Relaxed structures from a DFT study of Zn on Ta's site in LiTaO3 (R3c)

They can include metastable forms and reference structures, such as a clean host or a free molecule. Learned potentials proposed many of the starting structures, and made any amorphous part.

A periodic cell (Li16O48Ta15Zn, charge +1), relaxed in r2SCAN with forces of up to 0.45 eV/Å left:
80
Lattice="5.1374 -8.8982 0 -5.1374 -8.8982 0 -5.1374 -2.9661 -9.201" pbc="T T T"
Li -5.148 -11.872 -9.173
Li -7.671 -7.411 -9.162
Li -2.614 -7.475 -9.144
Ta -5.168 -14.85 -8.51
Ta -2.555 -10.457 -8.458
Ta -7.771 -10.377 -8.474
Ta -5.103 -5.897 -8.457
O -4.246 -19.197 -7.6
O -1.622 -15.018 -7.497
O -4.591 -13.322 -7.465
O -1.767 -11.811 -7.468
O -6.798 -11.687 -7.45
O -4.277 -10.604 -7.519
O -1.93 -8.911 -7.502
O -7.043 -8.815 -7.527
O -4.119 -7.314 -7.514
O -4.377 -4.529 -7.45
O -4.145 -16.075 -7.417
O -6.745 -15.088 -7.425
Li -2.685 -13.411 -6.976
Li -5.145 -8.906 -7.002
Li -5.157 -17.693 -6.888
Zn 0.031 -11.786 -6.824
Li -2.569 -4.489 -6.829
Ta -2.491 -16.34 -6.204
Ta -5.178 -11.812 -6.208
Ta -2.633 -7.493 -6.19
Li -5.162 -14.868 -5.514
O -3.087 -14.68 -5.269
O -0.916 -7.792 -5.261
O -3.533 -17.564 -5.154
O -6.247 -13.161 -5.241
O -3.536 -12.093 -5.187
O -5.855 -10.338 -5.186
O -3.566 -8.828 -5.184
O -6.013 -7.604 -5.19
O -3.186 -5.958 -5.168
O -0.495 -10.583 -5.069
O -3.669 -3.083 -5.079
O 0.052 -11.874 -4.578
Li -2.506 -10.462 -4.557
Li 2.506 -10.351 -4.514
Li -5.018 -6.074 -4.399
Ta -5.152 -8.943 -3.895
Ta -2.817 -13.369 -3.788
Ta 0.052 -8.803 -3.82
Ta -2.505 -4.539 -3.817
O -1.567 -14.588 -2.986
O -1.987 -11.828 -2.963
O 0.912 -13.615 -2.944
O 1.04 -10.178 -2.885
O -1.616 -9.127 -2.908
O -4.541 -7.414 -2.871
O 0.701 -7.34 -2.857
O -1.941 -2.971 -2.87
O -1.61 -18.023 -2.838
O -4.343 -13.497 -2.823
O -4.172 -10.211 -2.838
O -1.601 -5.846 -2.842
Li -0.009 -11.866 -2.466
Li -2.598 -7.461 -2.243
Li 2.593 -7.403 -2.209
Li -0.074 -2.935 -2.146
Ta -0.004 -14.807 -1.573
Ta -2.553 -10.408 -1.587
Ta 2.533 -10.417 -1.559
Ta -0.039 -5.971 -1.473
Li -5.149 -8.903 -0.89
O -1.053 -16.159 -0.661
O -3.485 -6.104 -0.663
O -0.691 -13.315 -0.587
O -3.55 -11.731 -0.61
O 1.56 -11.741 -0.575
O -0.923 -10.593 -0.6
O -3.212 -8.852 -0.631
O 1.892 -8.885 -0.601
O -1.006 -7.31 -0.577
O 1.626 -6.147 -0.589
O -0.666 -4.432 -0.57
O -0.911 -1.716 -0.614

A periodic cell (Li38O114Ta37Zn, charge +1), relaxed in r2SCAN with forces of up to 0.11 eV/Å left:
190
Lattice="7.706 10.3812 4.6005 12.8434 -1.483 -4.6005 -5.1374 11.8642 -4.6005" pbc="T T T"
O 8.654 11.964 -7.622
O 8.461 8.83 -7.505
O 5.97 10.455 -7.52
Li 5.04 8.857 -7.012
Li 10.291 8.872 -6.904
Zn 7.768 10.482 -6.881
Li 7.695 13.438 -6.922
Ta 10.247 5.937 -6.186
Ta 2.572 10.381 -6.201
Ta 10.316 14.814 -6.197
O 11.691 9.142 -5.262
O 6.786 14.463 -5.273
O 12.181 3.013 -5.205
O 9.286 4.597 -5.208
O 6.815 5.731 -5.222
O 11.914 5.735 -5.214
O 9.612 7.466 -5.206
O 4.623 7.554 -5.244
O 1.588 9.066 -5.194
O 4.275 10.15 -5.239
O -0.914 10.173 -5.223
O 1.927 11.897 -5.218
O 12.169 11.953 -5.223
O 4.131 13.452 -5.208
O 9.291 13.541 -5.19
O 11.939 14.662 -5.207
O 9.638 16.373 -5.238
O 11.829 17.96 -5.212
O 9.136 10.313 -5.083
O 7.194 11.672 -5.081
Li 10.257 2.903 -4.607
Li 2.502 7.372 -4.609
Li 12.814 7.445 -4.586
O 7.733 10.412 -4.593
Li 5.16 11.81 -4.553
Li -0.003 11.867 -4.608
Li 12.867 16.346 -4.583
Li 10.256 11.933 -4.514
Li 7.813 7.247 -4.412
Ta 10.277 -0.061 -3.881
Ta 7.702 4.423 -3.893
Ta 12.805 4.458 -3.886
Ta -0.002 8.906 -3.87
Ta 2.557 13.349 -3.882
Ta -2.583 13.394 -3.918
Ta 12.851 13.359 -3.877
Ta 10.228 17.766 -3.873
Ta 15.448 17.82 -3.884
Ta 4.937 8.911 -3.791
Ta 10.288 8.873 -3.84
Ta 7.755 13.431 -3.821
O 6.165 7.654 -3.017
O -1.878 14.943 -2.962
O 3.488 17.574 -2.953
O 8.595 -0.203 -2.936
O 5.791 1.54 -2.931
O 10.907 1.503 -2.935
O 8.707 3.096 -2.921
O 3.593 3.159 -2.94
O 13.826 3.182 -2.863
O 6.063 4.255 -2.935
O 3.209 6.037 -2.94
O 8.335 5.973 -2.931
O 13.467 5.962 -2.886
O 0.985 7.571 -2.903
O 11.266 7.563 -2.917
O -1.646 8.687 -2.908
O 8.62 8.675 -2.925
O 13.731 8.687 -2.937
O 3.382 8.76 -2.863
O 0.601 10.443 -2.902
O 5.736 10.428 -2.944
O 10.914 10.426 -2.903
O 16.027 10.431 -2.943
O 3.544 12.023 -2.906
O 13.84 12.029 -2.936
O -1.617 12.057 -2.92
O 8.735 12.083 -2.878
O 6.072 13.134 -2.931
O 16.327 13.137 -2.929
O 0.891 13.151 -2.93
O 11.213 13.154 -2.902
O 3.208 14.865 -2.929
O 8.403 14.889 -2.856
O 13.503 14.894 -2.91
O 16.421 16.436 -2.936
O 1.004 16.482 -2.949
O 6.117 16.461 -2.884
O 11.277 16.503 -2.892
O 8.623 17.629 -2.869
O 13.775 17.604 -2.935
O 10.884 19.327 -2.935
O 11.219 4.232 -2.847
Li 7.691 10.404 -2.429
Li 7.671 1.448 -2.28
Li -0.044 5.937 -2.31
Li 5.139 5.945 -2.282
Li 15.403 5.922 -2.259
Li 12.847 10.4 -2.26
Li 15.427 14.812 -2.296
Li 0.025 14.863 -2.29
Li 7.703 19.3 -2.257
Li 10.263 5.911 -2.232
Li 2.477 10.454 -2.194
Li 5.122 14.829 -2.25
Li 10.314 14.854 -2.22
Ta 10.223 2.899 -1.601
Ta 0.002 2.987 -1.59
Ta 5.143 2.979 -1.585
Ta 7.704 7.42 -1.573
Ta 12.859 7.44 -1.567
Ta 17.956 7.395 -1.586
Ta -0.049 11.922 -1.608
Ta 5.119 11.882 -1.584
Ta 10.284 11.872 -1.561
Ta 15.417 11.856 -1.583
Ta 2.569 16.325 -1.583
Ta 7.687 16.343 -1.582
Ta 12.89 16.326 -1.603
Ta 5.154 20.756 -1.595
Ta 2.511 7.369 -1.53
Li 12.832 4.406 -0.757
O 4.159 1.65 -0.658
O 1.692 2.804 -0.71
O 6.671 6.099 -0.668
O 17.312 8.949 -0.663
O 4.142 19.425 -0.654
O 1.941 0.059 -0.646
O 6.799 2.761 -0.634
O 4.487 4.514 -0.638
O 9.662 4.451 -0.614
O 1.562 6.043 -0.595
O 11.829 6.092 -0.644
O 4.198 7.228 -0.641
O 9.337 7.191 -0.628
O 14.487 7.22 -0.617
O 1.881 8.925 -0.601
O 7.038 8.941 -0.623
O 12.187 8.95 -0.615
O 9.283 10.54 -0.612
O 14.399 10.531 -0.634
O 4.106 10.552 -0.625
O 19.542 10.553 -0.641
O 1.583 11.633 -0.63
O 6.773 11.664 -0.633
O 11.937 11.669 -0.613
O 17.047 11.651 -0.648
O 4.483 13.399 -0.629
O 9.654 13.408 -0.594
O 14.76 13.397 -0.63
O 1.556 14.991 -0.637
O 6.696 15.001 -0.62
O 11.844 15.06 -0.616
O 4.213 16.106 -0.627
O 9.34 16.12 -0.61
O 1.918 17.838 -0.65
O 7.053 17.859 -0.605
O 1.642 20.542 -0.646
Li 2.594 4.438 0.035
Li 7.708 4.454 0.046
Li 10.284 8.89 0.045
Li 15.417 8.894 0.039
Li 2.549 13.351 0.035
Li 7.694 13.376 0.026
Li 12.831 13.368 0.036
Li 5.128 17.794 0.032
Li 5.113 8.894 0.052
Ta 5.129 5.936 0.71
Ta 10.295 5.901 0.723
Ta 2.553 10.379 0.714
Ta 7.694 10.387 0.675
Ta 12.852 10.394 0.721
Ta 5.135 14.841 0.719
Ta 10.269 14.855 0.722
O 5.773 7.476 1.65
O 3.489 5.756 1.673
O 10.912 7.462 1.657
O 3.56 9.057 1.664
O 8.687 9.093 1.709
O 13.843 9.063 1.701
O 6.083 10.185 1.707
O 11.201 10.172 1.668
O 8.33 11.894 1.699
O 6.146 13.518 1.665
O 8.618 14.649 1.67
O 5.779 16.36 1.687
Li 7.702 7.408 2.33
Li 5.127 11.871 2.34
Li 10.282 11.885 2.305
Li 7.705 10.378 3.747

A periodic cell (Li16O48Ta15Zn, charge -2, atomic moments summing to 0.9 μB), relaxed in r2SCAN with forces of up to 0.24 eV/Å left:
80
Lattice="5.1374 -8.8982 0 -5.1374 -8.8982 0 -5.1374 -2.9661 -9.201" pbc="T T T"
Li -7.658 -7.43 -9.155
Li -2.597 -7.428 -9.161
Li -5.13 -11.829 -9.146
Li -0.006 -11.878 -9.014
Ta -5.139 -14.83 -8.498
Ta -7.75 -10.392 -8.468
Ta -2.54 -10.409 -8.463
Ta -5.115 -5.903 -8.482
O -4.434 -4.447 -7.563
O -4.228 -19.449 -7.528
O -4.142 -16.145 -7.486
O -6.781 -15.032 -7.498
O -1.625 -15.035 -7.495
O -4.494 -13.301 -7.495
O -6.723 -11.691 -7.485
O -1.585 -11.736 -7.537
O -4.221 -10.59 -7.517
O -1.909 -8.871 -7.487
O -7.061 -8.843 -7.516
O -4.122 -7.275 -7.519
Li -5.134 -8.897 -6.877
Li -2.49 -13.323 -6.828
Li -0.006 -8.975 -6.801
Li -2.627 -4.416 -6.847
Ta -2.572 -16.317 -6.194
Ta -5.136 -11.865 -6.181
Zn -0.006 -11.848 -6.248
Ta -2.559 -7.42 -6.188
O -3.56 -17.617 -5.202
O -3.197 -14.768 -5.221
O -6.143 -13.183 -5.209
O -3.504 -12.054 -5.199
O -5.781 -10.325 -5.215
O -3.567 -8.729 -5.204
O -6.056 -7.611 -5.208
O -0.922 -7.582 -5.203
O -3.219 -5.887 -5.222
O -0.989 -13.177 -5.117
O -0.663 -10.292 -5.082
O -3.515 -3.167 -5.107
Li -5.128 -5.895 -4.829
Li -2.555 -10.383 -4.603
Li 2.539 -10.37 -4.612
Li 0.013 -5.925 -4.511
Ta -2.542 -13.34 -3.897
Ta -5.14 -8.888 -3.854
Ta -0.045 -8.934 -3.911
Ta -2.591 -4.439 -3.893
Li 0.002 -11.841 -3.555
O -1.643 -18 -2.9
O -1.604 -14.668 -2.857
O 0.916 -13.553 -2.897
O -4.22 -13.542 -2.929
O -1.923 -11.791 -2.921
O -4.13 -10.208 -2.906
O 1.019 -10.211 -2.902
O -4.492 -7.373 -2.885
O 0.652 -7.348 -2.921
O -1.569 -5.775 -2.922
O -1.913 -2.927 -2.897
O -1.648 -9.055 -2.838
Li -2.569 -7.391 -2.221
Li 2.544 -7.417 -2.235
Li 0.016 -2.972 -2.227
Ta -0.02 -14.801 -1.577
Ta -2.533 -10.383 -1.573
Ta 2.543 -10.413 -1.573
Ta 0.009 -5.952 -1.592
O -1.004 -16.154 -0.609
O -3.559 -11.725 -0.645
O -3.221 -8.855 -0.598
O 1.923 -8.858 -0.61
O -1.009 -7.251 -0.609
O -3.498 -6.125 -0.609
O 1.647 -6.145 -0.606
O -0.64 -4.414 -0.637
O -0.923 -1.696 -0.62
O -0.667 -13.331 -0.541
O 1.609 -11.71 -0.54
O -0.943 -10.546 -0.531

A periodic cell (Li16O48Ta15Zn, charge -1, atomic moments summing to 1.8 μB), relaxed in r2SCAN with forces of up to 0.19 eV/Å left:
80
Lattice="5.1374 -8.8982 0 -5.1374 -8.8982 0 -5.1374 -2.9661 -9.201" pbc="T T T"
Li -5.138 -11.813 -9.167
Li -7.655 -7.433 -9.167
Li -2.605 -7.441 -9.165
Li -0.004 -11.858 -9.029
Ta -5.139 -14.829 -8.494
Ta -7.757 -10.395 -8.475
Ta -2.537 -10.417 -8.471
Ta -5.123 -5.881 -8.466
O -4.232 -19.446 -7.542
O -1.62 -15.024 -7.486
O -6.728 -11.678 -7.482
O -1.59 -11.731 -7.543
O -4.231 -10.595 -7.517
O -1.926 -8.875 -7.49
O -7.062 -8.826 -7.519
O -4.12 -7.262 -7.511
O -4.449 -4.41 -7.538
O -4.151 -16.121 -7.438
O -6.754 -15.035 -7.443
O -4.507 -13.32 -7.449
Li -5.138 -8.897 -6.896
Li -2.495 -13.324 -6.826
Li -0.016 -8.966 -6.823
Li -2.623 -4.398 -6.82
Zn 0.001 -11.865 -6.291
Ta -2.535 -16.334 -6.195
Ta -5.142 -11.827 -6.193
Ta -2.598 -7.44 -6.195
O -3.549 -17.614 -5.186
Li -5.133 -14.827 -5.188
O -3.169 -14.752 -5.224
O -6.18 -13.163 -5.219
O -3.526 -12.057 -5.181
O -5.795 -10.316 -5.204
O -3.571 -8.754 -5.197
O -0.918 -7.669 -5.217
O -6.045 -7.607 -5.193
O -3.2 -5.911 -5.191
O -0.982 -13.162 -5.122
O -0.643 -10.354 -5.13
O -3.52 -3.159 -5.12
Li -2.568 -10.41 -4.584
Li 2.544 -10.369 -4.591
Li -5.118 -5.902 -4.618
Ta -2.601 -13.34 -3.869
Ta 0.026 -8.864 -3.858
Ta -2.562 -4.482 -3.865
Ta -5.14 -8.895 -3.839
Li -0.002 -11.858 -3.536
O -1.644 -18.008 -2.889
O -1.589 -14.652 -2.882
O 0.911 -13.557 -2.914
O -4.224 -13.519 -2.873
O -1.928 -11.796 -2.917
O -4.13 -10.206 -2.885
O 1.013 -10.225 -2.914
O -1.623 -9.089 -2.89
O -4.499 -7.363 -2.89
O 0.683 -7.372 -2.87
O -1.593 -5.792 -2.865
O -1.922 -2.936 -2.896
Li -2.578 -7.423 -2.231
Li 2.582 -7.415 -2.22
Li -0.004 -2.951 -2.225
Ta -0.017 -14.789 -1.568
Ta -2.526 -10.396 -1.568
Ta 2.541 -10.418 -1.569
Ta 0 -5.926 -1.574
O -1.011 -16.145 -0.619
O -3.545 -11.704 -0.607
O 1.913 -8.869 -0.612
O -3.198 -8.841 -0.622
O -1.013 -7.238 -0.6
O 1.64 -6.151 -0.599
O -3.505 -6.11 -0.602
O -0.626 -4.394 -0.604
O -0.925 -1.698 -0.613
O -0.677 -13.326 -0.531
O 1.613 -11.718 -0.526
O -0.934 -10.538 -0.522

A periodic cell (Li16O48Ta15Zn, charge +3), relaxed in r2SCAN with forces of up to 0.28 eV/Å left:
80
Lattice="5.1374 -8.8982 0 -5.1374 -8.8982 0 -5.1374 -2.9661 -9.201" pbc="T T T"
Li -2.579 -16.309 -9.153
Li -5.132 -11.897 -9.167
Li -2.585 -7.452 -9.124
Ta -5.163 -14.853 -8.514
Ta -7.707 -10.378 -8.498
Ta -2.583 -10.444 -8.456
Ta -5.113 -5.91 -8.458
O -4.245 -19.132 -7.641
O -4.61 -13.32 -7.454
O -4.288 -10.61 -7.514
O -1.937 -8.92 -7.476
O -7.04 -8.81 -7.523
O -4.124 -7.294 -7.5
O -4.117 -16.062 -7.424
O -6.733 -15.114 -7.428
O -1.602 -14.991 -7.447
O -1.796 -11.804 -7.441
O -6.819 -11.683 -7.427
O -4.335 -4.521 -7.447
Zn 0.046 -11.764 -7.107
Li -2.706 -13.413 -6.951
Li -5.156 -17.646 -6.912
Li -7.632 -13.444 -6.9
Li -5.146 -8.91 -6.948
Ta -2.488 -16.334 -6.203
Ta -5.176 -11.82 -6.193
Ta -2.63 -7.502 -6.19
Li -5.153 -14.858 -5.575
O -3.554 -17.595 -5.16
O -3.105 -14.704 -5.233
O -6.264 -13.162 -5.228
O -3.54 -12.115 -5.173
O -0.507 -10.734 -5.159
O -5.841 -10.335 -5.185
O -3.564 -8.824 -5.18
O -0.909 -7.771 -5.241
O -6.02 -7.615 -5.184
O -3.191 -5.945 -5.165
O 1.355 -11.929 -5.103
O 0.099 -11.807 -4.621
Li -2.575 -10.47 -4.519
Li 2.584 -10.284 -4.466
Li -5.034 -6.095 -4.404
Ta -5.143 -8.941 -3.903
Ta -2.839 -13.386 -3.765
Ta 0.086 -8.711 -3.79
Ta -2.482 -4.631 -3.795
O -1.573 -14.598 -2.965
O -1.973 -11.846 -2.967
O -1.613 -18.038 -2.85
O 0.911 -13.607 -2.944
O 1.011 -10.18 -2.911
O -1.588 -9.16 -2.949
O -4.543 -7.416 -2.86
O -2.006 -2.968 -2.931
O -4.37 -13.483 -2.787
O -4.163 -10.206 -2.832
O 0.727 -7.297 -2.82
O -1.593 -5.89 -2.799
Li -0.018 -11.888 -2.305
Li -2.612 -7.515 -2.258
Li -2.502 -16.312 -2.217
Li -0.089 -2.901 -2.192
Ta -0.028 -14.816 -1.576
Ta -2.547 -10.421 -1.588
Ta 2.52 -10.411 -1.566
Ta -0.024 -5.932 -1.428
Li -5.139 -8.91 -0.987
O -1.054 -16.16 -0.645
O -0.683 -13.312 -0.591
O -3.555 -11.72 -0.597
O 1.553 -11.74 -0.59
O -0.914 -10.602 -0.605
O -3.183 -8.852 -0.642
O 1.892 -8.877 -0.607
O -0.988 -7.309 -0.56
O -3.492 -6.11 -0.643
O 1.631 -6.127 -0.556
O -0.93 -1.725 -0.613
O -0.687 -4.416 -0.532

A periodic cell (Li16O48Ta15Zn, charge +1), relaxed in HSE06 with forces of up to 0.22 eV/Å left:
80
Lattice="5.1374 -8.8982 0 -5.1374 -8.8982 0 -5.1374 -2.9661 -9.201" pbc="T T T"
Li -5.148 -11.876 -9.185
Li -2.611 -7.482 -9.155
Li -7.669 -7.41 -9.172
Ta -5.169 -14.852 -8.508
Ta -2.561 -10.459 -8.458
Ta -7.766 -10.375 -8.478
Ta -5.102 -5.898 -8.456
O -4.232 -19.195 -7.607
O -1.606 -15.019 -7.486
O -4.603 -13.322 -7.462
O -1.771 -11.801 -7.471
O -4.275 -10.611 -7.516
O -1.946 -8.918 -7.493
O -7.054 -8.808 -7.526
O -4.115 -7.305 -7.51
O -4.373 -4.531 -7.469
O -4.136 -16.057 -7.413
O -6.736 -15.102 -7.426
O -6.794 -11.667 -7.446
Li -2.693 -13.413 -6.995
Li -5.147 -8.908 -7.008
Li -5.152 -17.696 -6.907
Li -2.561 -4.503 -6.858
Zn 0.037 -11.787 -6.85
Ta -2.489 -16.336 -6.198
Ta -5.18 -11.817 -6.209
Ta -2.632 -7.496 -6.188
Li -5.164 -14.871 -5.535
O -3.074 -14.678 -5.263
O -0.921 -7.797 -5.258
O -3.534 -17.544 -5.15
O -6.257 -13.148 -5.241
O -3.549 -12.104 -5.182
O -5.834 -10.341 -5.181
O -3.568 -8.81 -5.175
O -6.021 -7.616 -5.184
O -3.171 -5.958 -5.17
O 1.424 -11.963 -5.053
O -0.453 -10.605 -5.046
O 0.069 -11.842 -4.58
Li -2.502 -10.47 -4.57
Li 2.504 -10.349 -4.526
Li -5.006 -6.101 -4.398
Ta -5.155 -8.947 -3.886
Ta -2.826 -13.374 -3.781
Ta 0.051 -8.798 -3.815
Ta -2.508 -4.544 -3.817
O -1.57 -14.57 -2.974
O -2.009 -11.825 -2.962
O 0.917 -13.631 -2.943
O 1.044 -10.162 -2.875
O -1.604 -9.137 -2.906
O -4.556 -7.415 -2.868
O -1.964 -2.976 -2.868
O -1.603 -18.036 -2.838
O -4.338 -13.505 -2.816
O -4.17 -10.194 -2.829
O 0.684 -7.344 -2.849
O -1.604 -5.826 -2.834
Li -0.016 -11.873 -2.505
Li -2.601 -7.466 -2.254
Li 2.592 -7.409 -2.218
Li -0.08 -2.937 -2.159
Ta -0.005 -14.813 -1.57
Ta -2.556 -10.409 -1.581
Ta 2.533 -10.415 -1.555
Ta -0.038 -5.971 -1.474
Li -5.15 -8.907 -0.884
O -1.056 -16.148 -0.655
O -3.493 -6.111 -0.662
O -0.672 -13.321 -0.579
O -3.553 -11.721 -0.611
O 1.563 -11.725 -0.562
O -0.934 -10.603 -0.592
O 1.906 -8.884 -0.601
O -3.198 -8.849 -0.634
O -1.008 -7.296 -0.575
O 1.615 -6.155 -0.583
O -0.655 -4.436 -0.565
O -0.918 -1.727 -0.615

A periodic cell (Li16O48Ta15Zn, charge +3), relaxed in HSE06 with forces of up to 0.29 eV/Å left:
80
Lattice="5.1374 -8.8982 0 -5.1374 -8.8982 0 -5.1374 -2.9661 -9.201" pbc="T T T"
Li -2.576 -16.302 -9.163
Li -5.173 -11.889 -9.156
Li -2.556 -7.456 -9.156
Ta -5.149 -14.846 -8.497
Ta -7.738 -10.352 -8.422
Ta -2.625 -10.429 -8.424
Ta -5.09 -5.963 -8.425
Zn -0.033 -11.903 -7.887
O -4.187 -19.27 -7.454
O -1.607 -15.008 -7.466
O -4.292 -10.609 -7.486
O -1.93 -8.924 -7.462
O -7.058 -8.815 -7.482
O -4.114 -7.324 -7.483
O -4.12 -16.058 -7.41
O -6.725 -15.123 -7.42
O -4.608 -13.337 -7.42
O -1.837 -11.791 -7.445
O -6.782 -11.694 -7.443
O -4.333 -4.6 -7.422
Li -5.154 -8.918 -6.968
Li -5.128 -17.703 -6.933
Li -7.642 -13.435 -6.929
Li -2.689 -13.4 -6.934
Ta -2.499 -16.292 -6.183
Ta -5.2 -11.839 -6.171
Ta -2.593 -7.494 -6.177
Li -5.143 -14.843 -5.579
O -3.074 -14.67 -5.228
O -6.276 -13.159 -5.204
O -5.852 -10.332 -5.179
O -3.557 -8.814 -5.175
O -0.905 -7.774 -5.217
O -6.019 -7.597 -5.177
O -3.554 -17.514 -5.122
O -3.585 -12.117 -5.132
O 0.12 -11.822 -5.06
O 1.367 -11.719 -5.051
O -0.507 -10.737 -5.124
O -3.158 -5.951 -5.15
Li -2.554 -19.044 -4.418
Li -2.71 -10.485 -4.439
Li -4.993 -6.081 -4.393
Ta -5.136 -8.924 -3.956
Ta -2.84 -13.385 -3.724
Ta 0.092 -8.683 -3.748
Ta -2.453 -4.654 -3.745
O 0.906 -13.613 -2.983
O -1.97 -11.837 -2.974
O 1.024 -10.189 -2.957
O -1.596 -14.591 -2.918
O -1.568 -9.161 -2.923
O -2.01 -2.999 -2.893
O -1.579 -18.055 -2.843
O -4.365 -13.505 -2.765
O -4.15 -10.167 -2.839
O -4.565 -7.43 -2.841
O 0.735 -7.296 -2.773
O -1.587 -5.913 -2.771
Li -0.022 -11.899 -2.237
Li -2.617 -7.516 -2.192
Li 2.649 -7.42 -2.194
Li -0.079 -2.906 -2.188
Ta -0.008 -14.829 -1.552
Ta -2.563 -10.413 -1.559
Ta 2.545 -10.4 -1.545
Ta -0.027 -5.948 -1.386
Li -5.15 -8.905 -1.309
O -1.014 -16.175 -0.604
O -0.647 -13.306 -0.587
O -3.563 -11.73 -0.615
O 1.55 -11.71 -0.575
O -0.936 -10.611 -0.581
O -3.231 -8.87 -0.602
O 1.893 -8.867 -0.627
O -3.507 -6.132 -0.613
O -0.922 -1.681 -0.59
O -1.004 -7.298 -0.531
O 1.632 -6.12 -0.529
O -0.694 -4.424 -0.528

A periodic cell (Li16O48Ta15Zn, charge +1), relaxed in DD-RSH-CAM with forces of up to 0.18 eV/Å left:
80
Lattice="5.1374 -8.8982 0 -5.1374 -8.8982 0 -5.1374 -2.9661 -9.201" pbc="T T T"
Li -5.15 -11.872 -9.198
Li -2.613 -7.487 -9.163
Li -7.663 -7.407 -9.183
Ta -5.166 -14.853 -8.51
Ta -2.559 -10.462 -8.457
Ta -7.769 -10.37 -8.481
Ta -5.099 -5.891 -8.454
O -4.225 -19.203 -7.608
O -1.591 -15.027 -7.482
O -4.62 -13.325 -7.456
O -1.761 -11.787 -7.472
O -4.264 -10.626 -7.513
O -1.964 -8.923 -7.492
O -7.072 -8.806 -7.523
O -4.106 -7.287 -7.508
O -4.38 -4.527 -7.476
O -4.128 -16.039 -7.409
O -6.719 -15.118 -7.421
O -6.79 -11.648 -7.447
Li -2.693 -13.407 -7.012
Li -5.146 -8.905 -7.032
Li -5.147 -17.692 -6.928
Li -2.561 -4.51 -6.879
Zn 0.044 -11.781 -6.826
Ta -2.489 -16.326 -6.198
Ta -5.187 -11.817 -6.211
Ta -2.63 -7.499 -6.192
Li -5.17 -14.874 -5.554
O -3.056 -14.673 -5.258
O -0.927 -7.819 -5.259
O -6.276 -13.133 -5.244
O -3.569 -12.119 -5.174
O -5.818 -10.345 -5.177
O -3.575 -8.791 -5.172
O -6.034 -7.631 -5.18
O -3.151 -5.965 -5.167
O -3.539 -17.524 -5.147
O 1.41 -11.963 -5.04
O -0.431 -10.608 -5.034
O 0.08 -11.829 -4.565
Li -2.506 -10.476 -4.573
Li 2.5 -10.347 -4.535
Li -4.993 -6.124 -4.395
Ta -5.157 -8.95 -3.892
Ta -2.828 -13.375 -3.776
Ta 0.055 -8.797 -3.814
Ta -2.51 -4.55 -3.814
O -1.573 -14.552 -2.962
O -2.028 -11.823 -2.967
O 0.921 -13.649 -2.949
O 1.054 -10.149 -2.876
O -1.589 -9.151 -2.903
O -4.578 -7.416 -2.87
O -1.982 -2.985 -2.862
O -1.593 -18.054 -2.836
O -4.33 -13.517 -2.809
O -4.163 -10.175 -2.825
O 0.664 -7.35 -2.838
O -1.601 -5.811 -2.827
Li -0.017 -11.875 -2.532
Li -2.605 -7.466 -2.26
Li 2.588 -7.417 -2.217
Li -0.083 -2.937 -2.161
Ta -0.008 -14.814 -1.573
Ta -2.558 -10.404 -1.581
Ta 2.536 -10.419 -1.557
Ta -0.04 -5.968 -1.464
Li -5.149 -8.909 -0.883
O -1.063 -16.136 -0.659
O -3.505 -6.123 -0.665
O -0.652 -13.326 -0.573
O -3.558 -11.705 -0.613
O 1.559 -11.707 -0.555
O -0.947 -10.617 -0.586
O 1.922 -8.889 -0.6
O -3.182 -8.849 -0.639
O -1.017 -7.278 -0.57
O 1.604 -6.17 -0.577
O -0.636 -4.436 -0.556
O -0.925 -1.742 -0.62

A periodic cell (Li16O48Ta15Zn, charge +3), relaxed in DD-RSH-CAM with forces of up to 0.23 eV/Å left:
80
Lattice="5.1374 -8.8982 0 -5.1374 -8.8982 0 -5.1374 -2.9661 -9.201" pbc="T T T"
Li -2.566 -16.293 -9.176
Li -5.179 -11.888 -9.172
Li -2.549 -7.462 -9.17
Ta -5.145 -14.844 -8.499
Ta -2.632 -10.435 -8.42
Ta -7.736 -10.341 -8.419
Ta -5.08 -5.97 -8.43
Zn -0.03 -11.9 -7.936
O -4.181 -19.273 -7.474
O -1.587 -15.021 -7.461
O -1.827 -11.783 -7.459
O -4.286 -10.621 -7.477
O -1.941 -8.931 -7.456
O -7.07 -8.809 -7.473
O -4.099 -7.313 -7.479
O -4.324 -4.596 -7.46
O -4.113 -16.04 -7.402
O -6.709 -15.135 -7.413
O -4.624 -13.339 -7.412
O -6.781 -11.676 -7.436
Li -5.119 -17.7 -6.966
Li -7.642 -13.442 -6.956
Li -2.682 -13.393 -6.954
Li -5.152 -8.915 -6.997
Ta -2.501 -16.28 -6.179
Ta -5.208 -11.845 -6.168
Ta -2.58 -7.501 -6.175
Li -5.15 -14.845 -5.616
O -3.056 -14.664 -5.224
O -6.289 -13.15 -5.202
O -5.839 -10.333 -5.171
O -3.565 -8.799 -5.169
O -0.908 -7.791 -5.212
O -6.026 -7.605 -5.171
O -3.555 -17.494 -5.116
O -3.614 -12.127 -5.119
O 0.062 -11.844 -5.087
O 1.316 -11.728 -5.051
O -0.551 -10.745 -5.126
O -3.131 -5.964 -5.139
Li -2.559 -19.023 -4.414
Li -2.767 -10.496 -4.42
Li -4.953 -6.105 -4.388
Ta -5.143 -8.923 -3.962
Ta -2.842 -13.388 -3.719
Ta 0.098 -8.676 -3.736
Ta -2.442 -4.663 -3.731
O 0.922 -13.641 -2.985
O -1.994 -11.826 -2.982
O 1.042 -10.166 -2.955
O -1.602 -14.569 -2.886
O -1.548 -9.159 -2.898
O -2.023 -3.008 -2.881
O -1.57 -18.069 -2.838
O -4.139 -10.141 -2.84
O -4.591 -7.43 -2.839
O 0.732 -7.3 -2.76
O -1.575 -5.906 -2.76
O -4.353 -13.512 -2.75
Li -0.033 -11.911 -2.247
Li -2.618 -7.505 -2.177
Li 2.647 -7.422 -2.175
Li -0.073 -2.906 -2.181
Ta -2.566 -10.401 -1.556
Ta -0.008 -14.84 -1.548
Ta 2.551 -10.398 -1.546
Ta -0.024 -5.952 -1.383
Li -5.149 -8.909 -1.339
O -1.011 -16.173 -0.599
O -0.621 -13.308 -0.583
O -3.566 -11.719 -0.626
O 1.548 -11.69 -0.567
O -0.947 -10.625 -0.573
O -3.22 -8.867 -0.603
O 1.912 -8.866 -0.625
O -3.509 -6.143 -0.618
O -0.923 -1.685 -0.591
O -0.998 -7.283 -0.517
O 1.626 -6.127 -0.52
O -0.678 -4.429 -0.525
